First-principles data

According to r²SCAN+rVV10, Ba2YInS5 in Cmc2_1, #36 has a mean net atomic charge of Ba from Bader analysis of 1.49 e, a mean net atomic charge of Y from Bader analysis of 2.02 e, a mean net atomic charge of In from Bader analysis of 1.30 e and a mean net atomic charge of S from Bader analysis of -1.26 e.
At the DFT (r2SCAN) level, Hf2Rh3Pt3 in Pmmm shows a DOS at the Fermi level (SOC included) of 0.65 per eV per atom and an atomization energy per atom with SOC of 6.42 eV per atom.
According to DFT (r2SCAN), LiVTeO6 in P-31c, #163 has an average atomic basin volume of lithium from Bader analysis of 3.7 Å^3, an average atomic basin volume of vanadium from Bader analysis of 6.2 Å^3, an average atomic basin volume of tellurium from Bader analysis of 8.6 Å^3 and an average atomic basin volume of oxygen from Bader analysis of 14.0 Å^3.
At the DFT (r2SCAN) level, Ti3Zn2Al2 in Cmmm, #65 shows an Al quadrupolar coupling magnitude of 7.75 MHz and a highest NQR transition frequency for Al of 2.30 MHz.
At the r²SCAN+rVV10 shifted to the HSE06 gap level, HfSeS in P3m1 shows a real part of the refractive index at 589 nm with the electric field perpendicular to c of 3.72 and a refractive index nc at 589 nm of 2.92.
At the DFT (r2SCAN) level, YPd5In2 in I4/mmm, #139 shows a shear modulus of elasticity of 50.6 GPa, a Young's modulus E of 135 GPa, a Poisson's ratio of 0.33, a volumetric mass density of 10.2 g/cm^3, a B of 134 GPa and an elastic anisotropy index Aᵁ of 0.70.
According to hybrid DFT (HSE06), C14H14BrNO4 in P2_1, #4 has a calculated band gap of 3.5 eV.
At the r²SCAN+U level, Cs2ZnV3F12 in R-3m, #166 shows a bare plasma frequency ωpl of 0.35 eV, an rms Fermi velocity ⟨v_F²⟩^(1/2) of 0.60 ×10⁵ m/s, a product of electrical resistivity ρ and carrier mean free path λ of 259 ×10⁻¹⁶ Ω m², a smallest principal plasma frequency of 0.09 eV, a maximum plasma energy ħω_p of 0.42 eV and a ρλ product along the best axis of 177 ×10⁻¹⁶ Ω m².
At the DFT (r2SCAN) level, Mg3RhIr2Sn3 in P-62m shows a magnesium electric field gradient (Vzz) of -1.06 ×10²¹ V/m², a quadrupole asymmetry parameter for magnesium of 0.24, a Mg quadrupolar coupling magnitude of 5.09 MHz, a highest NQR transition frequency for Mg of 1.51 MHz, a rhodium electric field gradient (Vzz) of 10.2 ×10²¹ V/m² and a quadrupole asymmetry parameter for rhodium of 0.00.
According to DFT (r2SCAN), ZrTaRu2 in Fm-3m, #225 has a mean net atomic charge of Zr from Bader analysis of 1.59 e, a mean net atomic charge of Ta from Bader analysis of 1.07 e and a mean net atomic charge of Ru from Bader analysis of -1.33 e.
At the DFT (r2SCAN) level, Y3Ru2Ge4 in C2/m, #12 shows a ruthenium electric field gradient (Vzz) of 4.62 ×10²¹ V/m², a quadrupole asymmetry parameter for ruthenium of 0.28, a Ru quadrupolar coupling magnitude of 51.4 MHz and a highest NQR transition frequency for Ru of 15.2 MHz.
According to r²SCAN+U, NaFeF4 in P2_1/c, #14 has a V/N of 13 Å^3/atom. As measured, it has a volume of 12.99 Å³/atom (diffraction).
At the DFT (r2SCAN) level, Ti5CuSb2 in I4/mcm, #140 shows a relative change in magnetic moment per unit volumetric strain, (dM/M)/(dV/V) of 6.73 and a B of 121 GPa.
According to DFT (r2SCAN), the 193Ir Mössbauer spectrum of BaIr2Sn2 in P4/nmm, #129 has a site-averaged isomer shift δIS (rel. to Ir metal) of -0.21 mm/s.
At the r²SCAN+rVV10 level, K2CdNpS4 in P2/m, #10 shows an E_hull of 20 meV per atom, a cohesive energy per atom of 4.05 eV per atom, a volumetric mass density of 4.59 g/cm^3 and a formation energy per atom including spin-orbit coupling of -1.498 eV per atom.
According to DFT (r2SCAN), Cr3Mn in P4/mmm has a bare plasma frequency ωpl of 3.61 eV, an rms Fermi velocity ⟨v_F²⟩^(1/2) of 3.76 ×10⁵ m/s, a product of electrical resistivity ρ and carrier mean free path λ of 15.1 ×10⁻¹⁶ Ω m², a smallest principal plasma frequency of 3.22 eV, a maximum plasma energy ħω_p of 4.29 eV and a ρλ product along the best axis of 11.0 ×10⁻¹⁶ Ω m².
At the DFT (r2SCAN) level, Y2NiPt in Amm2, #38 shows an enthalpy of formation of -0.9 eV per atom.
According to DFT (r2SCAN), YCu2Zn5 in Immm, #71 has a V/N of 16 Å^3/atom.
According to DFT (r2SCAN), Hg6Ge2O7 in C2/m has a mean net atomic charge of Hg from Bader analysis of 0.58 e, a mean net atomic charge of Ge from Bader analysis of 2.47 e and a mean net atomic charge of O from Bader analysis of -1.20 e.
According to DFT (r2SCAN), TaCu4Au5 in P4/mmm has a calculated band gap of 0.0 eV.
According to DFT (r2SCAN), La2CuPtO6 in P2_1/c, #14 (remark: elastically unstable) has an elastic modulus c11 of 236 GPa, an elastic modulus c12 of 140 GPa, an elastic modulus c13 of 127 GPa, an elastic modulus c22 of 172 GPa, an elastic modulus c23 of 117 GPa and an elastic modulus c33 of 318 GPa.
At the DFT (r2SCAN) level, BaAuIn2Ga in Imm2, #44 shows a shear modulus of elasticity of 23.4 GPa, a Young's modulus E of 61.3 GPa, a Poisson's ratio of 0.31, a volumetric mass density of 7.99 g/cm^3, a B of 53.6 GPa and an elastic anisotropy index Aᵁ of 0.43.
At the DFT (r2SCAN) level, Eu2MgIrO6 in P21/c shows an average atomic basin volume of europium from Bader analysis of 15.2 Å^3, an average atomic basin volume of magnesium from Bader analysis of 4.4 Å^3, an average atomic basin volume of iridium from Bader analysis of 11.3 Å^3 and an average atomic basin volume of oxygen from Bader analysis of 12.1 Å^3.
At the DFT (r2SCAN) level, Hf4AlC2 in Cmcm shows a bare plasma frequency ωpl of 3.61 eV, an rms Fermi velocity ⟨v_F²⟩^(1/2) of 4.53 ×10⁵ m/s, a product of electrical resistivity ρ and carrier mean free path λ of 17.8 ×10⁻¹⁶ Ω m², a smallest principal plasma frequency of 2.84 eV, a maximum plasma energy ħω_p of 4.73 eV and a ρλ product along the best axis of 10.9 ×10⁻¹⁶ Ω m².
At the DFT (r2SCAN) level, CaRhAs2 in Cmcm, #63 shows a bare plasma frequency ωpl of 4.08 eV, an rms Fermi velocity ⟨v_F²⟩^(1/2) of 6.14 ×10⁵ m/s, a product of electrical resistivity ρ and carrier mean free path λ of 19.5 ×10⁻¹⁶ Ω m², a smallest principal plasma frequency of 2.06 eV, a maximum plasma energy ħω_p of 4.88 eV and a ρλ product along the best axis of 13.5 ×10⁻¹⁶ Ω m².
According to DFT (r2SCAN), Zr4NiN2 in Cmcm has a bare plasma frequency ωpl of 3.13 eV, an rms Fermi velocity ⟨v_F²⟩^(1/2) of 3.09 ×10⁵ m/s, a product of electrical resistivity ρ and carrier mean free path λ of 16.2 ×10⁻¹⁶ Ω m², a smallest principal plasma frequency of 2.30 eV, a maximum plasma energy ħω_p of 3.87 eV and a ρλ product along the best axis of 11.0 ×10⁻¹⁶ Ω m².
According to r²SCAN+rVV10, C10H18CoN2O8 in P2_1/c, #14 has a magnetic moment per atom of 0.1 Bohr magnetons per atom.
At the DFT (r2SCAN) level, Ni3AgSi6 in R-3m, #166 shows a mean net atomic charge of Ni from Bader analysis of -1.01 e, a mean net atomic charge of Ag from Bader analysis of -0.05 e and a mean net atomic charge of Si from Bader analysis of 0.51 e.
At the DFT (r2SCAN) level, Ba3YSb2O9 in P-3m1, #164 shows a shear modulus of elasticity of 82.4 GPa, a Young's modulus E of 206 GPa, a Poisson's ratio of 0.25, a volumetric mass density of 6.51 g/cm^3, a B of 138 GPa and an elastic anisotropy index Aᵁ of 0.08.
At the DFT (r2SCAN) level, Mn2Co in Cmcm, #63 shows a number of 3d electrons per manganese atom in filled states of 5.7, an occupied Mn 3d band centre relative to EF of -2.77 eV, a number of 3d electrons per cobalt atom in filled states of 7.9 and an occupied Co 3d band centre relative to EF of -1.99 eV.
According to r²SCAN+rVV10, ordered RbI0.5Cl0.5 in R-3m, #166 has a valence-band hole effective mass within the ab plane of 2.4 m₀ and a mh* along c of 47 m₀.
According to DFT (r2SCAN), ScZrSnC in P63mc has an elastic modulus c11 of 237 GPa, an elastic modulus c12 of 62.7 GPa, an elastic modulus c13 of 58.6 GPa, an elastic modulus c33 of 224 GPa and an elastic modulus c44 of 72.8 GPa.